RuPt2Al4 (space group R-3m, rhombohedral) by DFT-HSE06 -> computed bandgap 0.0 eV
RaSrPd2O6 (space group P3m1, trigonal) by r2SCAN+D3(BJ) -> computed bandgap 1.8 eV
WPO4 (space group Amm2, orthorhombic) by DFT-HSE06 -> computed bandgap 0.0 eV
MnSnF6 (space group Fm-3m, cubic) by DFT-HSE06 (remark: not the ground state; doubtful: two programs disagree under PBEsol) -> computed bandgap 3.9 eV
Cu2Sb-type MnAlGe, at 20 GPa by r2SCAN+rVV10 -> computed bandgap 0.0 eV [observed: MnAlGe (P4/nmm) at ambient pressure: band gap 0 eV (metallic, no gap)]
HfCoGe2 (space group P4/nmm, tetragonal), +4.5% biaxial strain in the (110) plane, other dimensions held by DFT-HSE06 -> computed bandgap 0.0 eV
V3WSi2C2 (space group P3m1, trigonal), on the lattice of V3WAl2C2 by DFT-HSE06 -> computed bandgap 0.0 eV
Cd4Hg2STe5 (space group P3m1) by M08-HX -> computed bandgap 2.5 eV